DFT results

When a Ge-for-B substitution in monoclinic NaMgBO3 (space group C2/c, no. 15) (25% Ge doping) is calculated with PBE+D3(BJ), the total spin magnetic moment of the cell is 1 μ_B and the maximum local spin moment is 0.532 μ_B.
We ran r2SCAN on a sheet of Hf2PS2Cl (space group Pm) (4 layers) (remark: doubtful) and found that its electron affinity is 5.30 eV.
When a rhombohedral HgPbSTe(11-20) slab (space group R3m, no. 160) (t_film = 9.6 Å) is calculated with PBEsol, the average nearest-neighbor distance ⟨dNN⟩ is 2.650 Å, the height difference between the highest and lowest nuclei in the film is 7.602 Å and the smallest interatomic separation is 2.517 Å.
When a B-for-Sn substitution in rhombohedral MgSnSb2 (space group R3m, no. 160) (1 in every 7 substituted) is calculated with r2SCAN, the substitutional energy is 2.17 eV.
When a neutral vacant Ge site (site 1 of 2) in monoclinic SnGe2N4 (space group P2_1/m, no. 11) (28-atom supercell) is calculated with PBEsol, the total spin magnetic moment of the cell is 4 μ_B and the maximum local spin moment is 0.589 μ_B.
When a sheet of monoclinic VSnS4 (space group P2/m, no. 10) (1 monolayer) is calculated with PBE+D3(BJ), the heat of formation is -0.54 eV atom⁻¹.
We ran PBE+D3(BJ) on monoclinic SnPtS4 (space group C2/m, no. 12) and found that its mean interlayer distance is 5.407 Å.
We ran MACE-MPA-0 (machine-learned potential) on Al substituting for Zn (next to 3 S and 1 Se) in CdZn2S2Se (space group P3m1) (1 in 8) and found that its substitutional energy is 0.06 eV.
We ran TPSS on a (101) slab of argutite (germanium dioxide) (t_film = 7.3 Å) and found that its electron affinity is 5.11 eV.
When a neutral Si vacancy in zinc-blende SiGe (space group F-43m) (54-atom cell) is calculated with PBEsol (remark: doubtful), the total spin magnetic moment of the cell is 0.237 μ_B and the maximum local spin moment is 0.010 μ_B.
We ran r2SCAN on luzonite-type InGa3N4 and found that its polycrystalline shear modulus in the Voigt-Reuss-Hill approximation is 92.04 GPa, its isotropic Young's modulus in the Voigt–Reuss–Hill (VRH) scheme is 235.8 GPa, its mixing energy relative to InN and GaN in the F-43m structure is 46.26 meV atom⁻¹, its ν (Hill average) is 0.281, its empirically predicted hardness HV is 13.90 GPa and its longitudinal wave velocity of the polycrystalline aggregate is 6.876 km s⁻¹.
We ran PBEsol on a Pb-for-In substitution (site 2 of 2) in monoclinic In3Al2As5 (space group Cm, no. 8) (1 in every 9 substituted) and found that its computed occupied-unoccupied gap is 0.000 eV.
We ran SevenNet-l3i5 (machine-learned potential) on monoclinic YSc4Al3N8 (space group Pm, no. 6) and found that its maximum phonon frequency at Γ (simulation cell) is 721.9 1/cm.
We ran PBE on a (110) slab of gallite (copper gallium sulfide) (t_film = 5.7 Å) and found that its average nearest-neighbor distance ⟨dNN⟩ is 2.266 Å, its height difference between the highest and lowest nuclei in the film is 4.358 Å and its smallest interatomic separation is 2.227 Å.
When the (100) surface of TiCd (space group P4/nmm) (10.0 Å film) is calculated with PBEsol, the DOS near EF (about ±0.2 eV) is 0.988 states/eV per atom.
We ran PBE on a neutral vacant Y site in trigonal Li3YBi2 (space group P-3m1, no. 164) (36-atom supercell) (remark: doubtful) and found that its DOS near EF (about ±0.4 eV) is 0.257 states/eV per atom.
We ran LDA on orthorhombic In2Ga2Se3Te (space group Fmm2, no. 42) and found that its computed band gap Eg is 0.00 eV.
We ran r2SCAN on a rhombohedral Al5P2As3(11-20) slab (space group R3m, no. 160) (t_film = 7.9 Å) and found that its average nearest-neighbor distance ⟨dNN⟩ is 2.378 Å, its height difference between the highest and lowest nuclei in the film is 6.531 Å and its smallest interatomic separation is 2.310 Å.
When a Br-for-Se substitution (next to 3 Ge) in rhombohedral GeSb2Se4 (space group R3m, no. 160) (1 in every 16 substituted) is calculated with PBE, the computed largest energy gap near the Fermi level is 0.230 eV and the computed occupied-unoccupied gap is 0.000 eV.
We ran PBE on an orthorhombic In2AlAs2Sb(100) slab (space group Imm2, no. 44) (t_film = 8.7 Å) and found that its surface formation energy is 0.44 J m-2.
As measured, MgGeO3 (Pbca) has an optical gap of 5.68 eV (polycrystal, 295 K, diffuse reflectance). We ran LDA on monoclinic magnesium metagermanate (MgGeO3) (space group C2/m, no. 12) and found that its computed band gap Eg is 2.45 eV.
When a (001) film of Al2Si2O7 (about 9 Å thick (on the ordered crystal's own axes), with In for the outermost Al) is calculated with LDA, the electron affinity is 3.30 eV.
When orthorhombic LiC (space group Immm, no. 71) (with -1% equibiaxial strain applied parallel to (001)) is calculated with HSEsol, the computed largest energy gap near the Fermi level is 4.539 eV and the computed occupied-unoccupied gap is 4.539 eV.
We ran HSE06 on the (11-20) surface of In4As3Sb (space group P3m1) (11.1 Å film) and found that its electron affinity is 4.05 eV.